Within PBEsol, TiSiC2 (space group R3m) (+2% uniaxial strain along [1-100]) is found to have a volume of 12 Å³/atom.

Within PBEsol, Sc2SN (space group P4/mmm) is found to have a volume of 14 Å³/atom.

Within r2SCAN, rhombohedral Hf2CP (space group R3m) is found to have a volume of 19 Å³/atom.

Measurements on CaTe (Fm-3m) find a volume of 31.93 Å³/atom (diffraction). Within PBEsol, rock-salt CaTe (space group Fm-3m) is found to have a volume of 31 Å³/atom.

Within AM05, cubic LiInSi (space group F-43m) is found to have a volume of 20 Å³/atom.

Experiment gives TiH2 (Fm-3m) at ambient pressure a volume of 7.25 Å³/atom (diffraction). fluorite-type titanium dihydride (under 6 GPa) was studied in PBE, where its volume equals 7 Å³/atom.

As measured, unstrained ZnGeN2 (Pna21) has a volume of 11.40 Å³/atom (diffraction). Within PBEsol, ZnGeN2 (space group R-3m) (-3.6% biaxial strain in the (0001) plane) is found to have a volume of 9 Å³/atom.

As measured, Mo (Im-3m) has a volume of 15.59 Å³/atom (diffraction). Within PET-MAD-S 1.6 (machine-learned potential), body-centered cubic molybdenum is found to have a volume of 16 Å³/atom.

As measured, InSb (F-43m) at ambient pressure has a volume of 33.98 Å³/atom (diffraction). zinc-blende InSb (space group F-43m) (at 8 GPa) was studied in PBE, where its volume equals 31 Å³/atom.

In the lab, V (Im-3m) at ambient pressure shows a volume of 13.88 Å³/atom (diffraction). body-centered cubic vanadium metal (under 4 GPa) was studied in PBEsol, where its volume equals 13 Å³/atom.

In experiments on GaN (P63mc), the volume is 11.52 Å³/atom (diffraction). Within SevenNet-0 (machine-learned potential), wurtzite gallium(III) nitride (space group P63mc) is found to have a volume of 12 Å³/atom.

Experimentally, unstrained ZrC (Fm-3m) has a volume of 12.98 Å³/atom (298 K, diffraction). B1 zirconium monocarbide (+1.5% uniaxial strain parallel to [110]) was studied in PBEsol, where its volume equals 13 Å³/atom.

In experiments on Ta (Im-3m), the volume is 18.01 Å³/atom (diffraction). Within PBEsol, bcc tantalum metal is found to have a volume of 18 Å³/atom.

Experiment gives Ti (P63/mmc) a volume of 17.66 Å³/atom (diffraction). Within r2SCAN, Ti (space group Fm-3m) is found to have a volume of 17 Å³/atom.

Within PET-OMAD-S (machine-learned potential), tetragonal Sb3AlP4 (space group P-4m2) is found to have a volume of 25 Å³/atom.

Within SCAN, MgCd2Se3 (space group P3m1) is found to have a volume of 28 Å³/atom.

In experiments on unstrained AgAlS2 (P3m1), the volume is 18.14 Å³/atom (diffraction). Within PBE, trigonal silver aluminum disulfide (space group P3m1) (-0.75% uniaxial strain parallel to [0001]) is found to have a volume of 19 Å³/atom.

Within r²SCAN+SOC, TaVN2 (space group Pmm2) is found to have a volume of 10 Å³/atom.

Experimentally, HgTe (F-43m) has a volume of 33.50 Å³/atom (diffraction). Within r2SCAN, HgTe (space group F-43m) is found to have a volume of 36 Å³/atom.

Measurements on unstrained CdCO3 (R-3c) find a volume of 11.39 Å³/atom (diffraction). otavite (cadmium(II) carbonate) (+0.75% uniaxial strain parallel to [0001]) was studied in PET-OMAD-S (machine-learned potential), where its volume equals 11 Å³/atom.

Within SevenNet-0 (machine-learned potential), Na2Zn (space group I4/mcm) is found to have a volume of 27 Å³/atom.

Experiment gives SrPd2 (Fd-3m) a volume of 19.97 Å³/atom (diffraction). Within PBE, C15 SrPd2 is found to have a volume of 21 Å³/atom.

Within LDA, zinc-blende aluminium phosphide is found to have a volume of 20 Å³/atom.

Within PBEsol, hexagonal titanium monoaluminide (space group P-6m2) (m/n superlattice, m = 1, n = 1) is found to have a volume of 16 Å³/atom.

Within PW91, cubic Cu3Ir (space group Pm-3m) is found to have a volume of 13 Å³/atom.

Within PET-OMat-S+D3(BJ) (machine-learned potential), trigonal AlBNP (space group P3m1) is found to have a volume of 11 Å³/atom.

tetragonal TiAg2Al (space group P4mm) was studied in PET-OMAD-S (machine-learned potential), where its volume equals 16 Å³/atom.

In experiments on AuCu3 (Pm-3m) at ambient pressure, the volume is 13.08 Å³/atom (diffraction). Within SCAN, L12 AuCu3 (under 8 GPa) is found to have a volume of 12 Å³/atom.

rhombohedral sodium lanthanum oxide (space group R-3m) was studied in PBEsol, where its volume equals 16 Å³/atom.

As measured, unstrained MoP (P-6m2) has a volume of 14.35 Å³/atom (diffraction). Within PBE, WC-type molybdenum monophosphide ((10-10)-plane biaxial strain: +3%) is found to have a volume of 15 Å³/atom.

VFeSb (space group F-43m) was studied in PBEsol, where its volume equals 16 Å³/atom.

As measured, GaAs (F-43m) has a volume of 22.59 Å³/atom (diffraction). ZB gallium(III) arsenide was studied in GFN1-xTB (tight binding), where its volume equals 24 Å³/atom.